Simulation summary

Q: What does HSE06 give for SnPtSe [P213]?
A: The calculated VBM–CBM gap is 0.82 eV.

Task: estimate the HSE06 result for Cd2ZnMg3Te6 [P31m].
Answer: calculated VBM–CBM gap 2.16 eV

Q: What does HSE03 give for Bi4Sb4S6TeSe5 [Pm]?
A: The calculated VBM–CBM gap is 0.72 eV.

Q: What does PBE give for HfGeSn4N8 [Pm]?
A: The calculated VBM–CBM gap is 0.58 eV.

Q: What does r2SCAN give for the (11-20) surface of O3-NaCoO2 [R-3m] (5.8 Å film)?
A: The calculated VBM–CBM gap is 0.51 eV.

Task: estimate the PBE result for the (110) AlCu2Ti surface [P4mm] (slab thickness = 6.2 Å).
Answer: calculated VBM–CBM gap 0.00 eV

Q: What does HSE06@PBE give for the (110) SnCs2Br2I4 surface [Imm2] (slab thickness = 13.7 Å)?
A: The calculated VBM–CBM gap is 1.49 eV.
In the lab, SnCs2Br2I4 (alloy, Fm-3m) shows a band gap of 1.4 eV (film, from diffuse reflectance spectra).

Q: What does PBE give for AlScYN3 [Pmmm]?
A: The calculated VBM–CBM gap is 0.55 eV.

Task: estimate the HSE06@PBE result for the (110) surface of GeSiO4 [I41md] (4.3 Å film).
Answer: calculated VBM–CBM gap 4.89 eV

Task: estimate the PBE+D3 result for Zn2Cd3Se4Te [Cm].
Answer: calculated VBM–CBM gap 0.71 eV

Task: estimate the PBE+D3(BJ) result for ZrHfN2Cl2 [R3m].
Answer: calculated VBM–CBM gap 1.92 eV

Q: What does PBEsol give for Cd3ZnS4 [P-43m]?
A: The calculated VBM–CBM gap is 1.20 eV.